DFT results

Within DFT-LDA, GeSb2SeTe3 (Cm) (-3% biaxial strain in the (010) plane, other dimensions held) is found to have an energy relative to the unstrained cell of 18.15 meV/atom and a mean in-plane stress, positive in tension of -3.717 GPa.

fluorite-type CoSi2 (Fm-3m) was studied in DFT (PBEsol) (remark: without LO-TO splitting), where its highest zone-center phonon frequency equals 345 cm-1.

Within HSE06 hybrid DFT, LiTaO3 (P4/mbm) is found to have a theoretical band gap of 3.84 eV. In the lab, LiTaO3 (R3c) shows a band gap of 4.6 eV.

Sr3HfTi2O9 (P4/mmm) was studied in MACE-MPA-0 (machine-learned potential), where its formation energy equals -3.36 eV/atom.

Within DFT (PBEsol), YSc2In2N5 (Imm2) (+2% biaxial strain in the (001) plane, other dimensions held) is found to have a theoretical smallest direct gap of 1.017 eV.

Mn4CdO8 (C2/m) was studied in revPBE (remark: doubtful), where its density of states within about 0.4 eV of the Fermi level equals 0.343 states/eV per atom and its spin polarisation near the Fermi level equals 37.99 %.

Within PET-OMat-S (machine-learned potential), InBN2 (P3m1) is found to have an elastic constant C11 of -88.40 GPa, an elastic constant C12 of 413.5 GPa, an elastic constant C13 of 101.7 GPa, an elastic constant C33 of 492.8 GPa and an elastic constant C44 of 42.72 GPa.

CuFe (P-6m2) (-1% biaxial strain in the (10-10) plane) was studied in EAM (force field), where its energy relative to the unstrained cell equals 1.345 meV/atom and its mean in-plane stress, positive in tension equals -1.875 GPa.

ordered Si0.5Sn0.5 (R3m) was studied in rSCAN (remark: doubtful: it includes the strain energy of another functional's geometry), where its formation energy equals 0.19 eV/atom.

ordered Ti0.5Hf0.5O2 (Pnc2) was studied in DFT (PBEsol) (remark: without LO-TO splitting), where its highest zone-center phonon frequency equals 799 cm-1.

Within DFT (PBE), Ir2PtCuAl4 (Pm) (-1% uniaxial strain along [100]) is found to have a volume of 14.4 Å³/atom.

Within PET-OMAD-S (machine-learned potential), Li2ZrMoO6 (R3) (remark: without LO-TO splitting) is found to have a highest zone-center phonon frequency of 850 cm-1.

Within DFT (PBE), PbSn (R-3m) is found to have a density of states within about 0.2 eV of the Fermi level of 0.541 states/eV per atom and a mean Fermi velocity of 12.66 10⁵ m/s.

PbSc2ZrO6 (R32) was studied in DFT (PBE), where its hole mass (harmonic mean over directions) equals 3.409 m_e.

C15 Au2Pb (+2% biaxial strain in the (001) plane, other dimensions held) was studied in PET-OMat-S (machine-learned potential) (remark: without LO-TO splitting), where its highest zone-center phonon frequency equals 149 cm-1.

Within DFT (PBEsol), Na3V6N11 (P4bm) (-3% uniaxial strain along [100]) is found to have a hole mass (harmonic mean over directions) of 1.658 m_e, an energy relative to the unstrained cell of 2.771 meV/atom and a uniaxial stress, positive in tension of -2.080 GPa.

Pb2GeS2Se (P3m1) was studied in DFT (PBE), where its formation energy equals -0.43 eV/atom.

Hf3Si3N8 (R3) was studied in DFT (PBE), where its theoretical smallest direct gap equals 2.745 eV.

Within PET-MAD-S 1.6 (machine-learned potential), CdZn2Se3 (P3m1) (+1.5% uniaxial strain along [11-20]) is found to have a volume of 24.9 Å³/atom.

Within PET-OMat-S (machine-learned potential), Ge2Bi2Te5 (Cm) (-1% biaxial strain in the (100) plane) is found to have a volume of 33.7 Å³/atom.

Rb4TiSe4 (P-43m) was studied in DFT-LDA, where its bulk modulus equals 20 GPa.

SnSi6Ge7 (C2) (+0.5% biaxial strain in the (100) plane) was studied in DFT (PBE), where its theoretical band gap equals 0.47 eV.

Within DFT (PBE), In2PN (R3m) is found to have a density of states at the Fermi level of 0.141 states/eV per atom.

HO (P41212) was studied in r2SCAN+D3(BJ), where its bulk modulus equals 27 GPa. As measured, it has a bulk modulus of 13.6 GPa (solid).

Within DFT (PBEsol), a nanosheet of MoReTe4 is found to have a work function of 4.43 eV.

Within WC, Ba2ZrSnO6 (P4/mmm) (+1% uniaxial strain along [100], other dimensions held) is found to have a mean electron effective mass of 0.29 m_e.

wurtzite Si0.5Ge0.5 (P63mc) (-2.25% uniaxial strain along [1-100], other dimensions held) was studied in GFN1-xTB (tight binding) (remark: without LO-TO splitting), where its highest zone-center phonon frequency equals 351 cm-1. In the lab, Si0.5Ge0.5 (diamond-type random alloy, Fd-3m) shows a highest zone-centre phonon of 490 cm⁻¹ (film, 300 K, Raman scattering).

ordered Hf0.6Zr0.4C (C2/m) (-1.6% uniaxial strain along [001]) was studied in DFT (PBE), where its density of states within about 0.2 eV of the Fermi level equals 0.142 states/eV per atom, its energy relative to the unstrained cell equals 4.105 meV/atom and its uniaxial stress, positive in tension equals -6.317 GPa.

ordered GeS0.4Se0.6 (Immm) (at 1 GPa) was studied in DFT (PBE), where its volume equals 21.5 Å³/atom.

Rb3As5O9 (P31m) was studied in BLYP, where its mean electron effective mass equals 0.64 m_e.

SnF2 (P41212) (+2% biaxial strain in the (110) plane, other dimensions held) was studied in DFT (PBE), where its mean distance to the nearest neighbour equals 2.113 Å, its shortest distance from Sn to its first shell of neighbours equals 2.113 Å and its longest distance from Sn to its first shell of neighbours equals 2.371 Å.

Within DFT (PBEsol), ordered Cd0.8Hg0.2S (P3m1) (P3m1 order with 20% unlike pairs) is found to have a volume of 25.0 Å³/atom.